Crystal  Symmetry  System  experiment  Theory  Volume [Å³/atom]
trinickel tellurate  R3, No. 146  -  volume = 10.37 Å³/atom (292 K, diffraction)  GGA-PBEsol  10.2
MgZnO2  P3m1, No. 156  P3m1 configuration, 50% heteroatomic pairs  -  GGA-PBE  12.3
gamma-nitrate of potash  -  uniaxially strained by +1% along [1-100]  unstrained KNO3 (R3m): volume = 15.04 Å³/atom (123 K, diffraction)  PET-OMAD-S+D3(BJ) (machine-learned potential)  14.5
nickel  I4/mmm, No. 139  -  Ni (Fm-3m): volume = 10.94 Å³/atom (293 K, diffraction)  GGA-PBE  10.8
BiRuO3  R3c, No. 161  biaxially strained by +3% in the (0001) plane  -  GGA-PBEsol  12.1
ThCo2  Fd-3m, No. 227  -  -  SevenNet-0 (machine-learned potential)  16.1
1T-palladium ditelluride  -  -  volume = 23.90 Å³/atom (113 K, diffraction)  GGA-PBE  25.3
GeSi7C8  P3m1, No. 156  -  -  GGA-PBEsol  10.5
LaBiSc2O6  R32, No. 155  -  -  MACE-MPA-0 (machine-learned potential)  13.6
GeAs2S2Te2  I-4m2, No. 119  -  -  GGA-PBEsol  22.7
orthorhombic tridymite (SiO2)  C2221  +1.5% uniaxial strain along [100]  unstrained SiO2 (C2221): volume = 15.08 Å³/atom (diffraction)  non-SCC DFTB (tight binding)  14.2
gallia  R-3, No. 148  uniaxially strained by -1.2% along [0001]  unstrained Ga2O3 (C2/m): volume = 10.44 Å³/atom (273 K, diffraction)  GFN1-xTB (tight binding)  10.7
Rb4FeSbCl12  P4/mmm, No. 123  biaxially strained by -1% in the (001) plane  -  MACE-MPA-0 (machine-learned potential)  30.7
Sn4SSe2Te  Pmm2, No. 25  biaxially strained by -1% in the (001) plane  -  GGA-PBEsol  26.5
Pt5InSi  P4/mmm, No. 123  -  -  r²SCAN  15.9
ferroelectric lithium metatantalate  -  biaxially strained by -1.2% in the (0001) plane  unstrained LiTaO3 (R3c): volume = 10.56 Å³/atom (diffraction)  GGA-PBEsol  10.3
FeCo2Ni  C2/m, No. 12  -  -  GGA-PBEsol  10.7
B1 cadmium(II) telluride  -  -  CdTe (F-43m): volume = 34.01 Å³/atom (diffraction)  SevenNet-0 (machine-learned potential)  29.0
PtCoOSe  R3m, No. 160  -  -  PET-OMat-S (machine-learned potential)  15.1
PdCo2  Immm  -  -  PET-OMat-S (machine-learned potential)  12.5
Li4MnCo3O8  R-3m, No. 166  biaxially strained by -3% in the (0001) plane  -  GGA-PBE  8.0
SrCa3Si8  C222  -1.2% uniaxial strain along [010]  -  PET-OMat-S (machine-learned potential)  21.4
SnGe  Pmma, No. 51  at 6 gigapascals  -  LDA  25.4
Ta2PAsO10  Pm  at 10 GPa  -  r²SCAN  11.5